Within PET-MAD-S 1.6 (machine-learned potential), Lu2TeS (R3m) is found to have an enthalpy of formation of -1.74 eV per atom.
LaRu2Ge2 (I4/mmm) was studied in HSE06, where its volume per atom equals 18.6 Å3/atom.
Ag3BiTe4 (C2/m) was studied in r2SCAN, where its enthalpy of formation equals -0.10 eV per atom.
Cd3Be2S4Se (R3m) was studied in PBEsol, where its ΘD (elastic) equals 258.8 K.
Within SevenNet-0 (machine-learned potential), Al3PAsSb (Cm) (remark: without LO-TO splitting) is found to have a highest Γ-point phonon frequency of 401 cm-1.
Within r2SCAN+D3(BJ), Ga6P2As3Sb (P3m1) (remark: doubtful: it includes the strain energy of another functional's geometry) is found to have an enthalpy of formation of -0.38 eV per atom.
CdCu2Zn2Se5 (R3m) was studied in r2SCAN+SOC (remark: doubtful: it includes the strain energy of another functional's geometry), where its enthalpy of formation equals -0.51 eV per atom.
Within PET-OMat-S (machine-learned potential), SnGe4 (R3m) (-1.6% uniaxial strain along [0001]) is found to have a lowest q = 0 optical phonon frequency ν_opt (minus sign if imaginary) of 33.03 cm-1.
HfPdAgIn (F-43m) was studied in PET-OMAD-S (machine-learned potential), where its compression modulus equals 133 GPa.
Within LDA, Sr2AlO3H (I4mm) is found to have a volume per atom of 12.4 Å3/atom.
Y2Na2S2TeSe (Amm2) was studied in LDA, where its volume per atom equals 23.6 Å3/atom.
MgLa2HfO6 (R-3) was studied in LDA (VWN), where its calculated band-gap energy equals 4.19 eV.
CsRbLi2I4 (Imm2) (+2% biaxial (100) strain at constant perpendicular cell length) was studied in rSCAN, where its calculated smallest valence-to-conduction band gap at the same k-point equals 4.239 eV.
CsRbLi2Zn2O4 (C222) ([001] axis strained uniaxially by +1%) was studied in TASK, where its calculated band-gap energy equals 4.11 eV.
Within PBEsol, PdPtSi2 (Pmc21) is found to have a compression modulus of 183 GPa.
Within r2SCAN, rutile SnO2 (biaxially strained by -1.2% in the (100) plane) is found to have a volume per atom of 12.0 Å3/atom. Measurements on unstrained SnO2 (P42/mnm) find a volume of 11.92 Å³/atom (diffraction).